Computed values

Compound	Space group	System	Theory	Remark	Result	observed
Pd₂GeSi	P2₁/m	-	DFT (r2SCAN)	-	cell volume per atom 15 Å3/atom	-
Sr₂TiSnO₆	Fm3̄m	+2% (001) biaxial strain	DFT (PBEsol)	-	E_strain 10.19 meV atom⁻¹; half-trace of the in-plane stress tensor (compression negative) 6.499 GPa	-
Cs₂ZrF₆	P3̄m1	-	DFT (PBE)	-	computed energy band gap 7.1 eV	-
BiPd	Cmc2₁	uniaxial strain ∥ [100]: +1.5%, transverse dimensions constant	LAK	-	N(E) within ~0.4 eV of E_F 0.448 states/eV per atom	-
half-Heusler HfPdSn	F-43m	-	DFT (PBE)	-	electron effective mass 0.50 m_0	-
Ta₂WMoSe₈	P3m1	-0.75% uniaxial deformation along [112̄0]	PBE+D3(BJ)	-	cell volume per atom 20 Å3/atom	-
Al₃Sb₂As	I4̄m2	-	optB88-vdW	-	elastic stiffness coefficient c13 40.37 GPa; elastic stiffness coefficient c33 82.42 GPa; elastic stiffness coefficient c44 40.51 GPa	-
SiGeO₄	P2₁/c	+2.25% (001) biaxial strain	mBJ	-	computed energy band gap 4.6 eV	-
Ru₅Rh	P3̄m1	(0001) plane strained biaxially by +2.4%, remaining dimensions unchanged	PBE+SOC	-	N(E) within ~0.4 eV of E_F 1.020 states/eV per atom	-
InGaAl₂Se₆	Cm	-	DFT (r2SCAN)	-	computed energy band gap 1.8 eV	-
HfVO4	P-4m2	-	DFT (PBE)	-	cell volume per atom 10 Å3/atom	-
NiCu₂	Fm3̄m	-	DFT (LDA)	-	lowest zone-center optical phonon frequency (negative if imaginary) 195.4 cm⁻¹	-
HfZrN2	P4/mmm	-	DFT (r2SCAN)	-	cell volume per atom 12 Å3/atom	-
K₂As₂SnS₆	P3̄	uniaxial strain ∥ [112̄0]: +1.5%, transverse dimensions constant	DFT (r2SCAN)	-	computed direct band gap 1.900 eV	-
TiCoSi	P6̄2m	-	DFT (LDA)	-	N(E) within ~0.2 eV of E_F 0.743 states/eV per atom	-
Ge5SnN8	I-4	-	DFT (PBEsol)	-	electron effective mass 0.18 m_0	-
novgorodovaite (CaCH₂O₃Cl)	-	+1% (001) biaxial strain	HSE06@PBE	-	computed direct band gap 5.459 eV	-
HfZr₂TiO₈	I4̄	-	revTPSS	-	directional harmonic mean hole mass ⟨1/m_h*⟩⁻¹ 1.571 m_0	-
TaNbP₂	Pmm2	Pmm2 chemical order, 38% hetero-pairs	DFT (PBE)	-	formation energy from the elements -1.0 eV/atom	-
TiO₂	P3₂21	-0.8% (0001) biaxial strain	GFN1-xTB (tight binding)	-	cell volume per atom 17 Å3/atom	unstrained TiO2 (P42/mnm): volume 10.41 Å³/atom (diffraction)
Mg₃IrFeO₆	R3̄c	-	DFT (r2SCAN)	-	net spin moment 0.5 μ_B/atom	-
Na4NiFe2O6	C2/m	-	DFT (r2SCAN)	-	largest on-site spin moment 2.710 Bohr magnetons	-
Y₆ScAlN₈	P2/m	+1% uniaxial deformation along [100]	DFT (PBE)	-	computed direct band gap 0.202 eV	-
MnFe₂Co	R3̄m	-	DFT (PBE)	doubtful	N(E) within ~0.2 eV of E_F 1.331 states/eV per atom; mean Fermi velocity ⟨v_F⟩ 2.810 10⁵ m/s; spin polarization near E_F -10.85 %; largest on-site spin moment 1.837 Bohr magnetons	-